Calculations on Au1 Ba2 (space group P-3m1, trigonal) with PET-OMAD-S (machine-learned potential) yield a formation energy of -0.41 eV/atom.

Calculations on Ga1 Mn1 Ru2 (space group Fm-3m, cubic) (at the lattice parameters of Co2MnGa) with PBEsol yield a calculated band gap of 0.00 eV.

Calculations on In4AlP4Sb (space group Imm2) with BEEF-vdW (remark: doubtful: it includes the strain energy of another functional's geometry) yield a formation energy of -0.22 eV/atom.

Calculations on Ga7P5As2 (space group R3m) with PBEsol (remark: doubtful) yield a static dielectric constant of 13.4.

With MS-B86bl, we obtain for Fe3 Zn1 (space group Pm-3m, cubic) a magnetic moment of 1.91 μB/atom.

With LDA, we obtain for Al1 In2 Mg1 (space group I-4m2, tetragonal) (biaxial ε_∥ = -1.5%, (001) plane) a density of states within about 0.2 eV of the Fermi level of 0.398 states/eV per atom, a mean Fermi velocity of 12.89 10⁵ m/s and a mean in-plane stress, positive in tension of -0.836 GPa.

In experiments on unstrained B (R-3m), the volume is 7.32 Å³/atom (diffraction). With LDA, we obtain for alpha-B (space group R-3m, rhombohedral) (biaxial ε_∥ = +1.2%, (0001) plane) a volume of 7.2 Å³/atom.

Calculations on Cd1 Mg1 S3 Zn1 (space group R3m, rhombohedral) (under uniaxial strain of -2% in the [11-20] direction) with HSE06 yield a calculated smallest direct gap of 2.822 eV.

Calculations on Mg1 S1 Te4 Zn4 (space group I-4, tetragonal) with HISS yield a calculated band gap of 2.84 eV.

Calculations on Ag2 Cd1 Ge1 Se2 Te2 (space group C2, monoclinic) (ε_biax = +1.5% in the (100) plane, all other strains zero) with evGW0@r²SCAN yield a calculated smallest direct gap of 0.474 eV.

Calculations on C3 Ta2 V4 (space group P3m1, trigonal) with LDA yield a density of states within about 0.2 eV of the Fermi level of 0.444 states/eV per atom.

With mBEEF, we obtain for C1 Hf1 N1 V1 (space group I41md, tetragonal) a volume of 10.4 Å³/atom.

Calculations on Br2 Sr2 Te1 (space group R-3m, rhombohedral) (under uniaxial strain of +1.5% in the [0001] direction) with LDA yield an energy relative to the unstrained cell of 0.323 meV/atom and a uniaxial stress, positive in tension of 0.240 GPa.

With HSE06, we obtain for Ag1 Au1 Ir2 Sn8 (space group I4/mmm, tetragonal) a volume of 23.1 Å³/atom.

Calculations on AcKSe2 (space group R-3m) (-3% biaxial strain in the (0001) plane) with r2SCAN yield a lattice constant a of 4.439 Å, a lattice constant c of 23.53 Å, a density of 5.261 g/cm³, a mean distance to the nearest neighbour of 3.167 Å, a shortest distance from K to its first shell of neighbours of 3.359 Å and a longest distance from K to its first shell of neighbours of 3.359 Å.

With PBEsol, we obtain for Co2 Cu1 In1 (space group P4/mmm, tetragonal) (remark: doubtful: it relaxed to a cell whose proportions differ from the given one's by over 8%) a volume of 12.8 Å³/atom.